Calculated properties

CaN2OSc2 (I4/mmm, #139) by DFT-HSE06 → computed least direct gap 1.64 eV
Mn3Rb2Te4 (C222, #21) by r2SCAN+rVV10 → computed least direct gap 1.90 eV
MoO6Sb2 (Pc, #7), nonmagnetic calculation by r2SCANh → computed least direct gap 2.80 eV, density 5.64 g/cm³
BaTa2O6 (Fm-3m) by DFT-r2SCAN → computed least direct gap 2.48 eV [experimental value: BaTa2O6 (tetragonal, P4/mbm): band gap 3.8 eV]
Pr5Si3O12N (Pm) by DFT-r2SCAN (remark: 4f levels left out) → computed least direct gap 3.99 eV
CrO6SbTi (P42nm, #102) by r2SCAN+U → computed least direct gap 2.13 eV
HgAs2O6 (P-31m) by DFT-PBE → computed least direct gap 1.25 eV
O5Tl4W (I4, #79), nonmagnetic calculation by DFT-r2SCAN → computed least direct gap 2.56 eV
CsSnBr2F (Cm) by DFT-HSE06 → computed least direct gap 2.26 eV, density 4.01 g/cm³, energy above competing phases 28 meV/atom
2H-germanium(II) iodide by DFT-HSE06 → computed least direct gap 2.78 eV [experimental value: band gap 2.59 eV (optical measurement)]
Cl5GaTl3 (P-3, #147) by DFT-PBE → computed least direct gap 3.39 eV
Bi2Cl3I3 (C2/c, #15) by r2SCAN+rVV10 → computed least direct gap 2.99 eV
AlF6K2Li (P63mc, #186) by r2SCAN0 → computed least direct gap 11.63 eV, density 3.16 g/cm³, energy above competing phases -32 meV/atom [experimental value: AlF6K2Li (high-temperature form, P3m1): density 2.996 g/cm³ (single crystal, directly measured density)]
Cu2ZnGeTe4 (I-42m) by DFT-HSE06 → computed least direct gap 0.50 eV
LiSc(CO3)2 (R-3) by DFT-HSE06 → computed least direct gap 6.20 eV, density 2.86 g/cm³, energy above competing phases -60 meV/atom
CdHg4O4 (C2/m, #12) by DFT-HSE06 → computed least direct gap 2.10 eV
AsKZn (P63/mmc, #194) by HSEsol → computed least direct gap 1.14 eV, density 3.85 g/cm³, energy above competing phases -88 meV/atom
LiRhRuI6 (Fdd2) by DFT-HSE06 → computed least direct gap 1.57 eV
Tl8Bi2O7 (P2), no spin by DFT-r2SCAN → computed least direct gap 0.93 eV
Ag2HgSnTe4 (I-4) by DFT-HSE06 → computed least direct gap 0.50 eV
ClHgO2Tl (C2/m, #12) by DFT-HSE06 → computed least direct gap 0.96 eV, density 8.05 g/cm³
Li2GaAlSe4 (I-4) by HSEsol → computed least direct gap 3.58 eV, density 3.87 g/cm³, energy above competing phases 1 meV/atom
Al2Ca4O11Si2 (C2, #5) by DFT-HSE06 → computed least direct gap 6.57 eV
K3As (tripotassium arsenide) (Fm-3m, #225) by DFT-HSE06 → computed least direct gap 1.43 eV
CrF6KV (F-43m, #216) by r2SCAN+U → computed least direct gap 2.36 eV
RhSeCl (P63mc) by DFT-HSE06 → computed least direct gap 2.54 eV
AgCs2H4Li (F-43m, #216) by DFT-HSE06 → computed least direct gap 4.07 eV, density 4.12 g/cm³
AlF6KRb2 (Fm-3m, #225) by DFT-HSE06 → computed least direct gap 8.72 eV, density 3.50 g/cm³, energy above competing phases -19 meV/atom [experimental value: density 3.554 g/cm³ (elpasolite, single crystal, 293 K, X-ray density, single-crystal X-ray diffraction)]
BaNi3O6 (C2/m, #12) by r2SCAN+U → computed least direct gap 1.07 eV
Ge2O6Pb (P-31m, #162) by r2SCANh → computed least direct gap 1.72 eV, computed band gap with spin-orbit coupling 1.64 eV, density 7.78 g/cm³, energy above competing phases 6 meV/atom
KOs(PO4)2 (C2/m) by DFT-HSE06 → computed least direct gap 2.46 eV, density 4.00 g/cm³
MnMoTeO6 (P21212) by DFT-HSE06 → computed least direct gap 3.19 eV